First-principles data

AlB<sub>2</sub>BiO<sub>6</sub> in R-3
functional: PBE0
calculated electronic band gap: 6.33 eV

CaFeOSe in Pnma
functional: HSE06 hybrid DFT
calculated smallest direct gap: 3.10 eV
observed: CaFeOSe (polar orthorhombic layered polymorph (Cmc21)): band gap = 2.11 eV (powder, diffuse reflectance UV-visible spectroscopy)

Mg<sub>2</sub>O<sub>12</sub>Zr<sub>5</sub> in P-1
functional: G0W0 from r2SCAN
onset of fast impact ionization (II) by conduction electrons in one-shot GW: 8.93 eV
calculated G₀W₀ bandgap E<sub>g</sub> entering the impact ionisation rates: 6.28 eV
G0W0 onset energy for rapid impact ionization by hot holes: 16.4 eV
G0W0 quasiparticle lifetime of electrons 15 eV above the conduction band minimum: 1.14 fs

Al<sub>2</sub>TiV in P4/mmm, (102)-oriented surface
functional: r2SCAN meta-GGA
work function: 4.41 eV

In2V2O7 in C2/m
functional: r2SCAN meta-GGA
E<sub>form</sub>: -2.28 eV/atom

Ba<sub>2</sub>NiO<sub>6</sub>U in Fm-3m
functional: r2SCAN+U, at 300 K with vibrations
finite-temperature volume V at 300 K (r²SCAN+U, vibrations included): 14.75 Å³ per atom

ceria (CeO2) in Fm-3m, temperature: 300
functional: HSE06 hybrid DFT
largest principal value of the lattice thermal conductivity tensor at 300 K (HSE06, phonon BTE): 13.39 W/mK
Tr(κ<sub>L</sub>)/3 of the isotope-pure crystal at 300 K from the phonon Boltzmann equation with HSE06: 13.40 W/mK
relative weight of the four-phonon channel in the scattering of phonons that carry heat, from HSE06-based Boltzmann transport at 300 K: 5.1 %
phonon mean free path at 50% cumulative lattice thermal conductivity at 300 K (BTE, HSE06): 7.3 nm
phonon thermal conductivity along a at 300 K from the BTE with HSE06 force constants: 13.39 W/mK
κ<sub>lat</sub> along the b axis at 300 K from the phonon Boltzmann equation in HSE06: 13.39 W/mK
observed: thermal conductivity = 12 W/(m K) (300 K, technical insulator ceramic, not fully dense)

B<sub>3</sub>Hf<sub>2</sub> in Cmcm
functional: DFT (PBEsol)
300 K nanowire resistivity for a square cross section 8 nm on a side: 20.7 μΩ·cm

MgHg4Se5 in I-4
functional: HSE06 hybrid DFT
calculated electronic band gap: 0.59 eV

AgBSe<sub>2</sub> in I-42d
functional: HSE06 hybrid DFT
calculated smallest direct gap: 2.56 eV
bandgap calculated with spin–orbit coupling (SOC): 2.52 eV

Br<sub>6</sub>IrMn in R-3
functional: r2SCAN meta-GGA
calculated density: 5.87 g/cm3
formation energy ΔE<sub>cp</sub> relative to the most competing phases: 106 meV per atom
cohesive energy: 2.87 eV/atom
electronic density of states at the Fermi level N(E<sub>F</sub>): 0.56 per eV per atom

La<sub>6</sub>O<sub>12</sub>U in R-3
functional: AMSET without the carriers' screening of phonons (r2SCAN's bands fitted to HSE06's, with spin-orbit coupling)
fraction of electron scattering due to polar phonons in the pure crystal at 900 K: 0.00 %
AMSET n-type PF_best/PF_worst at 900 K and the optimal doping for the best axis: 1.4
AMSET power factor at 900 K and optimal electron doping along the most favourable axis: 0.0 μW/(cm K²)
σ (AMSET, n<sub>e</sub> = 10¹⁹ cm⁻³, T = 900 K): 0.00 S/cm
AMSET-calculated mobility at 900 K for an electron concentration of 10¹⁹ cm⁻³: 0.0 cm2/V·s

GaSnTi<sub>4</sub> in P-6m2
functional: r2SCAN, from the Fermi surface
direction-averaged plasma frequency: 2.21 eV

AuBaNSr in Cmcm
functional: r2SCAN meta-GGA
calculated density: 7.10 g/cm3
formation energy ΔE<sub>cp</sub> relative to the most competing phases: -5 meV per atom
cohesive energy: 3.76 eV/atom

BeCd<sub>3</sub>O<sub>4</sub> in I-42m
functional: r2SCAN meta-GGA
phononic thermal conductivity κ<sub>ph</sub> parallel to the crystallographic a axis at 300 K from the BTE at the r2SCAN level: 7.08 W/mK
κ<sub>L</sub> along b at 300 K (r2SCAN, phonon BTE): 7.08 W/mK
r2SCAN BTE lattice thermal conductivity along c at 300 K: 5.23 W/mK
Λ<sub>50</sub> at 300 K (phonon BTE, r2SCAN): 41.0 nm
r2SCAN-BTE orientationally averaged lattice thermal conductivity at 300 K in the isotopically pure limit: 6.57 W/mK
relative weight of four-phonon processes in the scattering of heat-conducting phonons at 300 K (r2SCAN Boltzmann transport): 9.7 %

ZnInAlO4 in Cmcm
functional: r2SCANh
magnetization M: 0.00 Bohr magnetons per atom

CoPZr in Pnma, (101)-oriented surface, non-spin-polarized
functional: r2SCAN+rVV10
work function: 3.43 eV

Ag2GeS3 in Cmc21
functional: phonons at Γ and the response to a field (r2SCAN)
ε<sub>s</sub> (AMSET input): 10.3
polar phonon effective energy ħω_eff: 27 meV

La<sub>2</sub>O<sub>5</sub>Re in I4/m
functional: r2SCAN+rVV10
bulk modulus B<sub>0</sub>: 149 GPa

CaTh4As5 in Immm
functional: the Boltzmann equation for a metal (r2SCAN, scaled by Ziman's formula, with PBEsol's spin-orbit correction)
electrical resistivity due to phonon scattering at 77 K in the Ziman approximation, using r2SCAN with any correction for spin-orbit interaction: 5.24 μΩ·cm

Bi<sub>4</sub>Sb<sub>3</sub>Te in R3m
functional: r2SCAN+rVV10
magnetization M: 0.00 Bohr magnetons per atom

GeMgO<sub>6</sub>Te in P-31c
functional: HSE06 hybrid DFT
calculated electronic band gap: 4.88 eV

Ni3Zn5 in Cmmm
functional: r2SCAN meta-GGA
magnetization M: 0.00 Bohr magnetons per atom

Ru3IrO8 in Immm
functional: r2SCAN meta-GGA
mean atomic volume: 10.5 Å³ per atom